monoclinic Mg2Sr3As4 (C2/m) / r2SCAN meta-GGA / mean distance from Sr to its 6 nearest neighbours 3.254 Å
Y2Fe3Al (P63/mmc), neutral Al vacancy, 36-atom cell, from the pure elements / HSE06 hybrid DFT (remark: doubtful: it includes the strain energy of another functional's geometry) / formation energy 2.08 eV
monoclinic BiSb3S2Se2Te2 (Pm) / rev-vdW-DF2 / energy of mixing from Sb2SSeTe and Bi2SSeTe in the Pm structure 3.061 meV/atom
rhombohedral VP2S6 (R3) / r2SCAN+D3(BJ) / computed band gap 0.00 eV
VLuO3 perovskite(100) slab, 5.5 Å slab / r2SCAN meta-GGA / surface energy 1.61 J/m2
monoclinic Co4Mo (C2/m) / DFT (PBEsol) / longitudinal speed of sound in a polycrystal 6.423 km/s / transverse speed of sound in a polycrystal 3.480 km/s / elastic Debye temperature 518.6 K
NiSnBi, (11-20) film, about 8 Å thick (on the ordered crystal's own axes), with In for the outermost Sn / r2SCAN meta-GGA / work function 4.46 eV
cubic GaCoMnNb(110) slab (F-43m), 4.2 Å slab / HSE06 hybrid DFT / net magnetic moment 1.00 μB/atom
orthorhombic ordered Mg0.4Cd0.4Zn0.2S(100) slab (Imm2), 4.0 Å slab / DFT (PBEsol) / surface energy 0.45 J/m2
monoclinic BaSbGaS4 (P21/m), neutral V_{S} (site 2 of 3), 28-atom supercell, elemental reference states / MACE-MPA-0+D3(BJ) (machine-learned potential) / formation energy 2.26 eV
orthorhombic GaScMg(001) slab (Pnma), 4.1 Å slab / r2SCAN meta-GGA / work function 3.55 eV
tetragonal InAu4Sc5 (P4/mmm), neutral V_{Sc} (site 1 of 3), 40-atom supercell, elemental reference states / DFT (PBEsol) / formation energy 2.42 eV
FePd2Zn, (110) film, about 8 Å thick, with In for the outermost Zn / DFT (PBEsol) / largest spin moment on one atom 3.125 μB
SrNiCuSi (R3m), (11-20) surface, 10.1 Å film / DFT-LDA / work function 3.52 eV
fergusonite yttrium niobate, Se_{Nb}, substitution level 1/4 / r2SCAN meta-GGA (remark: doubtful) / computed widest gap near the Fermi level 1.511 eV; vs observed: undoped YNbO4 (monoclinic fergusonite, C2/c): band gap 4.56 eV (powder, 300 K, diffuse reflectance)
tetragonal PtIr3(110) slab (P4/mmm), 3.8 Å slab / HSE06 hybrid DFT / work function 6.00 eV